Calculated properties

Q: What does r²SCAN+rVV10 give for Mn₃Cl₈ (C2/m, monoclinic)?
A: The E_f is -1.46 eV/atom.

Q: What does r²SCAN give for Li5CuO4 (P-1)?
A: The E_f is -1.71 eV/atom.

Q: What does PBEsol give for B2 NiAl (compare: mixture)?
A: The band gap calculated with the PBEsol functional is 0.00 eV.
Experimentally, it has a band gap of 0 eV (CsCl structure, metallic, no gap).

Q: What does r²SCAN give for V2O2(OH)3 (Cm)?
A: The max. atomic moment is 1.29 μ_B and the min(E_non-FM) − EFM is -8.3 meV per magnetic atom.

Task: estimate the r²SCAN+U result for Sr2PbFeO6 (I4/m).
Answer: max. atomic moment 3.33 μ_B, saturation magnetization 0.00 T and min(E_non-FM) − EFM -7 meV per magnetic atom

Q: What does r²SCAN give for AlRuO4 (P-421m)?
A: The E_f is -1.99 eV/atom.

Task: estimate the r²SCAN result for Be₄SiN₄ (Pmm2, orthorhombic).
Answer: computed smallest direct gap 3.75 eV

Task: estimate the r²SCAN result for Mg₂PdP (Fm3̄m, cubic).
Answer: computed band gap 0.00 eV

Q: What does r²SCAN give for SrHgSn (P3m1, trigonal)?
A: The B0 is 39 GPa.

Task: estimate the PBE result for EuAuCd (Pnma, orthorhombic).
Answer: mean atomic volume 25.4 Å3/atom
Experiment gives it a volume of 24.91 Å³/atom (diffraction).

Q: What does r²SCAN give for ordered Ga₂Se₂.₅S₀.₅ (P1, triclinic)?
A: The net magnetic moment μ is 0.00 μ_B/atom.

Q: What does r²SCAN+rVV10 give for ordered PbSe₀.₅S₀.₅ (R3̄m, rhombohedral)?
A: The mean atomic volume is 27.6 Å3/atom.